Calculated properties

- CuCl3 (C2/m), -3.6% uniaxial strain along [001]: HISS largest spin moment on one atom 0.825 μB
- Ba$_{2}$AgSb (#225), on the lattice of Ca2AgSb: HSE06 hybrid DFT calculated band gap 0.19 eV
- In$_{2}$SSe$_{2}$ (#12): PET-MAD-S 1.6 (machine-learned potential) shear modulus (Hill average) 24.16 GPa, Young's modulus (Hill average) 59.98 GPa, Poisson's ratio (Hill average) 0.241, longitudinal speed of sound in a polycrystal 3.595 km/s, transverse speed of sound in a polycrystal 2.100 km/s, elastic Debye temperature 235.8 K
- Li2SrI4 (C2/m): DFT (PBEsol) bulk modulus 11 GPa
- Fr2AsCl5 (I4mm), -0.75% biaxial strain in the (001) plane: DFT (PBEsol) (remark: without LO-TO splitting) highest zone-center phonon 358 cm⁻¹
- K$_{4}$IBrCl$_{2}$F$_{4}$ (#38), -4.5% biaxial strain in the (001) plane, other dimensions held: rev-vdW-DF2 calculated smallest direct gap 1.592 eV
- Ag$_{2}$CaGeCl$_{6}$ (#146): DFT-LDA formation energy -1.25 eV per atom
- CaOsRuO$_{6}$ (#149): HSE06 hybrid DFT (remark: doubtful) magnetic moment 0.00 μB per atom
- Mg$_{3}$Sc$_{2}$ (#166): r2SCAN meta-GGA (remark: without LO-TO splitting) highest zone-center phonon 245 cm⁻¹
- V$_{4}$GaGe (#123), +2% biaxial strain in the (001) plane: SevenNet-l3i5 (machine-learned potential) volume 14.2 Å³ per atom
- MgAs$_{2}$ (#98): DFT (PBEsol) lowest optical phonon at the zone centre (negative if imaginary) 73.54 cm⁻¹
- CH$_{2}$N$_{4}$ (#1), at 6 GPa: HISS calculated band gap 6.31 eV
- WGa$_{2}$ (#63): r2SCAN meta-GGA density 11.88 g/cm³, mean distance to the nearest neighbour 2.579 Å, lattice constant a 3.634 Å, lattice constant b 13.65 Å, lattice constant c 3.645 Å, mean distance from the Ga site to its 12 nearest neighbours 2.812 Å
- Ga$_{3}$As$_{3}$Te$_{4}$Se$_{2}$ (#2): PET-OMAD-S (machine-learned potential) lowest optical phonon at the zone centre (negative if imaginary) -29.19 cm⁻¹
- Nb$_{4}$GaC$_{2}$P (#187): r2SCAN meta-GGA lattice constant a 3.240 Å, lattice constant c 12.40 Å, density 7.310 g/cm³, mean distance to the nearest neighbour 2.323 Å
- Lu$_{2}$YAlO$_{6}$ (#148), on the lattice of La2YAlO6: HSE06 hybrid DFT calculated band gap 5.32 eV
- titanium (Ti) (#191), +2.4% uniaxial strain along [1-100], other dimensions held: GFN1-xTB (tight binding) lowest optical phonon at the zone centre (negative if imaginary) -35.69 cm⁻¹
- LaAuSTe (#166): DFT-LDA calculated band gap 0.00 eV
- LiYSe$_{2}$ (#160): HSE06 hybrid DFT calculated smallest direct gap 3.274 eV, hole mass (harmonic mean over directions) 0.473 m_e
- InGa$_{5}$B$_{2}$P$_{8}$ (#160): GFN1-xTB (tight binding) volume 20.2 Å³ per atom
- Na$_{4}$AuIBrCl (#10), -0.8% uniaxial strain along [001]: r2SCAN meta-GGA (remark: without LO-TO splitting) highest zone-center phonon 198 cm⁻¹
- Mg$_{3}$ZnO$_{4}$ (#44), at 4 GPa: r2SCAN meta-GGA mean lattice thermal conductivity at 300 K 30.79 W/(m K), mean lattice thermal conductivity at 300 K with a single isotope of each element 32.02 W/(m K)
- L10 VRh: OFR2 volume 13.3 Å³ per atom; vs experiment: volume = 13.58 Å³/atom (diffraction)
- Ba2Cu2HfS5 (C2/m): SOGGA formation energy -1.48 eV per atom